Within revPBE, tetragonal spinel lithium zinc niobate is found to have an optical permittivity ε$_{opt}$ of 4.46.
bcc niobium was studied in SCAN, where its length of lattice vector a equals 3.297 Å. Experiment gives Nb (Im-3m) a = 3.307 Å (bcc).
Within revPBE+D3, PbBrF (lead fluorobromide) (P4/nmm) is found to have a rigidity modulus μ of the isotropic aggregate of 18.3 GPa, a Young's modulus (isotropic average) of 48.5 GPa, an isotropic Poisson's ratio of 0.321, a C$_{11}$ of 72.4 GPa, a C$_{12}$ of 39.4 GPa and a C$_{13}$ of 36.1 GPa.
rock-salt potassium fluoride was studied in r²SCAN, where its length of lattice vector a equals 5.318 Å. In experiments on KF (Fm-3m), a = 5.33 Å (sodium chloride structure, 298 K).
beta-brass (CuZn) was studied in BEEF-vdW, where its rigidity modulus μ of the isotropic aggregate equals 33.3 GPa, its Young's modulus (isotropic average) equals 90.1 GPa, its isotropic Poisson's ratio equals 0.355, its C$_{11}$ equals 113 GPa, its C$_{12}$ equals 98.4 GPa and its C$_{13}$ equals 98.4 GPa. In the lab, it shows a shear modulus of 36.9 GPa (298 K, Hill average of single-crystal elastic constants, ultrasonic), a Poisson's ratio of 0.356 (298 K, adiabatic, Hill average of single-crystal elastic constants, ultrasonic), a C11 of 129.1 GPa (experiment) and a C12 of 110 GPa (B2, single crystal, 298 K). In the lab, CuZn (bcc) shows a Young's modulus of 98.067 GPa (polycrystal).
RhAs3 (Im-3) was studied in r²SCAN, where its C$_{33}$ equals 249 GPa, its C$_{44}$ equals 79.9 GPa and its C$_{66}$ equals 79.9 GPa.
Within revPBE, Gd(NO$_3$)(OH)$_2$ (P2$_1$) (remark: it relaxed far from the starting structure) is found to have a length of lattice vector a of 6.615 Å, a lattice parameter b of 3.816 Å, a c lattice constant of 8.299 Å and a β of 94.85 °.
CuSO$_4$·5H$_2$O (P-1) was studied in PBE0, where its volume equals 9 Å³/atom. Measurements on CuSO4·5H2O (P-1) find a volume of 8.55 Å³/atom (295 K, diffraction).
NaAsSe2 (Pbca) was studied in PBEsol, where its ΔE$_f$ equals -0.5 eV atom⁻¹.
Within rVV10, MgCu$_2$ Laves phase is found to have a length of lattice vector a of 7.073 Å. Experimentally, MgCu2 (Fd-3m) has a = 7.01 Å (MgCu2 type (C15)).
Within PET-MAD (a learned potential that was trained on r²SCAN), at its own relaxed structure and not DFT's, scheelite-type strontium molybdate is found to have a volume of 15 Å³/atom. As measured, it has a volume of 14.71 Å³/atom (diffraction).
CrOCl (chromium(III) oxychloride) (Pmmn) was studied in vdW-DF3-opt2, where its rigidity modulus μ of the isotropic aggregate equals 31.0 GPa, its Young's modulus (isotropic average) equals 75.9 GPa, its isotropic Poisson's ratio equals 0.223, its C$_{11}$ equals 148 GPa, its C$_{12}$ equals 28.1 GPa and its C$_{13}$ equals 16.3 GPa.
Within r²SCAN+rVV10, LiNb$_3$O$_8$ (lithium triniobate) (P2$_1$/c) is found to have a length of lattice vector a of 7.453 Å, a lattice parameter b of 5.007 Å, a c lattice constant of 15.258 Å and a β of 107.42 °. When it is measured, a = 7.456 Å (powder X-ray diffraction, on the paper's own axes).
alpha-magnesium hydride was studied in revPBE, where its length of lattice vector a equals 4.561 Å and its c lattice constant equals 3.034 Å. In experiments on it, a = 4.518, c = 3.021 Å (rutile, powder, synchrotron XRD).
Heusler Pd2ZrAl (Fm-3m) was studied in r²SCAN+D4, where its volume equals 16 Å³/atom.
barite-type potassium perchlorate was studied in revPBE+D3, where its ε(0) equals 6. When it is measured, the static permittivity is 5.9 (orthorhombic).